{"compound": "In3MnP3Se", "space_group": "R3m", "method": "r²SCAN", "maximum local magnetic moment [μ_B]": 4.18, "Js [T]": 0.00, "E(lowest non-FM order) − E(FM) [meV per magnetic atom]": -54}
{"compound": "Hg2Ru3Pu4", "space_group": "P-3m1", "method": "GGA-PBE", "maximum local magnetic moment [μ_B]": 5.32, "Js [T]": 1.15, "abs(P(EF)) [%]": 83, "E(lowest non-FM order) − E(FM) [meV per magnetic atom]": 14}
{"compound": "Am2O2CN2", "space_group": "P-3m1", "method": "r²SCAN", "maximum local magnetic moment [μ_B]": 5.39, "Js [T]": 0.00, "E(lowest non-FM order) − E(FM) [meV per magnetic atom]": -10}
{"compound": "MnLuN2", "space_group": "I-42d", "method": "r²SCAN", "maximum local magnetic moment [μ_B]": 2.97, "Js [T]": 0.00, "E(lowest non-FM order) − E(FM) [meV per magnetic atom]": -167}
{"compound": "MnBaO2", "space_group": "I-42d", "method": "r2SCAN+rVV10", "maximum local magnetic moment [μ_B]": 3.82, "Js [T]": 0.00, "E(lowest non-FM order) − E(FM) [meV per magnetic atom]": -109}
{"compound": "nickel hydroxide (Ni(OH)2)", "space_group": "Pmn2_1", "method": "r²SCAN", "maximum local magnetic moment [μ_B]": 1.63, "Js [T]": 0.00, "E(lowest non-FM order) − E(FM) [meV per magnetic atom]": -39.9, "experimental value": "Ni(OH)2 (beta, brucite type, P-3m1): ordered moment 2 μB (powder, for Ni, neutron diffraction)"}
{"compound": "SnMn2Cl6", "space_group": "Pnnm", "method": "r2SCAN+U", "maximum local magnetic moment [μ_B]": 4.51, "Js [T]": 0.00, "E(lowest non-FM order) − E(FM) [meV per magnetic atom]": -15}
{"compound": "NiZnLa3SrO8", "space_group": "P4mm", "method": "r2SCAN+U", "remark": "the magnetic order is undecided", "maximum local magnetic moment [μ_B]": 1.33, "Js [T]": 0.09, "abs(P(EF)) [%]": 62, "E(lowest non-FM order) − E(FM) [meV per magnetic atom]": 0.0}
{"compound": "Fe2Ge3As3", "space_group": "C2", "method": "r²SCAN", "maximum local magnetic moment [μ_B]": 2.93, "Js [T]": 0.00, "E(lowest non-FM order) − E(FM) [meV per magnetic atom]": -118}
{"compound": "NpIr2Ge2", "space_group": "P4/nmm", "method": "r²SCAN", "maximum local magnetic moment [μ_B]": 3.70, "Js [T]": 0.00, "abs(P(EF)) [%]": 0.0, "E(lowest non-FM order) − E(FM) [meV per magnetic atom]": -7}
{"compound": "NiK2O3", "space_group": "C2/c", "method": "r2SCAN+U", "maximum local magnetic moment [μ_B]": 1.22, "Js [T]": 0.00, "E(lowest non-FM order) − E(FM) [meV per magnetic atom]": -37}
{"compound": "Ag4Mg2Gd", "space_group": "I4/mmm", "method": "r²SCAN", "remark": "the magnetic order is undecided", "maximum local magnetic moment [μ_B]": 7.17, "Js [T]": 0.64, "abs(P(EF)) [%]": 11, "E(lowest non-FM order) − E(FM) [meV per magnetic atom]": 1}
{"compound": "RbMnO4Te", "space_group": "C2/m", "method": "r2SCAN+U", "maximum local magnetic moment [μ_B]": 3.21, "Js [T]": 0.00, "E(lowest non-FM order) − E(FM) [meV per magnetic atom]": -35}
{"compound": "FeCd3O5", "space_group": "P1", "method": "r2SCAN+U", "maximum local magnetic moment [μ_B]": 3.25, "Js [T]": 0.38, "E(lowest non-FM order) − E(FM) [meV per magnetic atom]": 4}
{"compound": "Fe2PdPt", "space_group": "P4/mmm", "method": "r²SCAN", "maximum local magnetic moment [μ_B]": 3.28, "Js [T]": 1.50, "abs(P(EF)) [%]": 63, "E(lowest non-FM order) − E(FM) [meV per magnetic atom]": 59}
{"compound": "Fe3Zn", "space_group": "Pm-3m", "method": "GGA-PBE", "maximum local magnetic moment [μ_B]": 2.51, "Js [T]": 1.76, "abs(P(EF)) [%]": 24, "E(lowest non-FM order) − E(FM) [meV per magnetic atom]": 85}
{"compound": "FeNiRb2O4", "space_group": "I-4", "method": "r2SCAN+U", "maximum local magnetic moment [μ_B]": 3.62, "Js [T]": 0.18, "E(lowest non-FM order) − E(FM) [meV per magnetic atom]": -327}
{"compound": "RuCsO3", "space_group": "P6_3/mmc", "method": "HSE", "maximum local magnetic moment [μ_B]": 1.46, "Js [T]": 0.00}
{"compound": "CsRuP2O8", "space_group": "P-3", "method": "r²SCAN", "maximum local magnetic moment [μ_B]": 1.49, "Js [T]": 0.00, "E(lowest non-FM order) − E(FM) [meV per magnetic atom]": -32.9}
{"compound": "PbCoTe2O6", "space_group": "P2_1", "method": "r2SCAN+U", "maximum local magnetic moment [μ_B]": 2.57, "Js [T]": 0.00, "E(lowest non-FM order) − E(FM) [meV per magnetic atom]": -5.7}
{"compound": "TiTaH", "space_group": "P2", "method": "r²SCAN", "maximum local magnetic moment [μ_B]": 0.22, "Js [T]": 0.13, "abs(P(EF)) [%]": 5, "E(lowest non-FM order) − E(FM) [meV per magnetic atom]": 1}
{"compound": "NpBaN2", "space_group": "P6_3/mmc", "method": "r²SCAN", "remark": "the magnetic order is undecided", "maximum local magnetic moment [μ_B]": 2.66, "Js [T]": 0.49, "abs(P(EF)) [%]": 90, "E(lowest non-FM order) − E(FM) [meV per magnetic atom]": 4}
{"compound": "Cr2RbF6", "space_group": "P4_122", "method": "r2SCAN+U", "remark": "the magnetic order is undecided", "maximum local magnetic moment [μ_B]": 3.08, "Js [T]": 0.57, "E(lowest non-FM order) − E(FM) [meV per magnetic atom]": 0.0}
{"compound": "Eu2IrSn", "space_group": "R3m", "method": "r²SCAN", "maximum local magnetic moment [μ_B]": 6.87, "Js [T]": 1.57, "abs(P(EF)) [%]": 27, "E(lowest non-FM order) − E(FM) [meV per magnetic atom]": 2}
{"compound": "FeZrB", "space_group": "P4/nmm", "method": "GGA-PBE", "maximum local magnetic moment [μ_B]": 1.24, "Js [T]": 0.35, "abs(P(EF)) [%]": 1, "E(lowest non-FM order) − E(FM) [meV per magnetic atom]": 1}
{"compound": "ScRbCl3", "space_group": "P6_3/mmc", "method": "r2SCAN+rVV10", "maximum local magnetic moment [μ_B]": 0.12, "Js [T]": 0.02, "abs(P(EF)) [%]": 52}
{"compound": "CoMnThSb2", "space_group": "I4/mmm", "method": "r²SCAN", "maximum local magnetic moment [μ_B]": 4.05, "Js [T]": 0.00, "abs(P(EF)) [%]": 0.0, "E(lowest non-FM order) − E(FM) [meV per magnetic atom]": -133}
{"compound": "HfCrF6", "space_group": "I4/mmm", "method": "r2SCAN+U", "maximum local magnetic moment [μ_B]": 3.17, "Js [T]": 0.00, "E(lowest non-FM order) − E(FM) [meV per magnetic atom]": -1}
{"compound": "HfMnS2", "space_group": "P6_3/mmc", "method": "r²SCAN", "maximum local magnetic moment [μ_B]": 4.10, "Js [T]": 0.00, "abs(P(EF)) [%]": 0.0, "E(lowest non-FM order) − E(FM) [meV per magnetic atom]": -80}
{"compound": "Cs2KOsO6", "space_group": "Imm2", "method": "r²SCAN", "maximum local magnetic moment [μ_B]": 0.31, "Js [T]": 0.00, "E(lowest non-FM order) − E(FM) [meV per magnetic atom]": -3}
{"compound": "CrLiPO4", "space_group": "Pnma", "method": "HSE", "maximum local magnetic moment [μ_B]": 3.14, "Js [T]": 0.00, "E(lowest non-FM order) − E(FM) [meV per magnetic atom]": -7}
{"compound": "YTi6Cl16", "space_group": "Pnnm", "method": "r2SCAN+rVV10", "remark": "the magnetic order is undecided", "maximum local magnetic moment [μ_B]": 0.74, "Js [T]": 0.02, "abs(P(EF)) [%]": 100}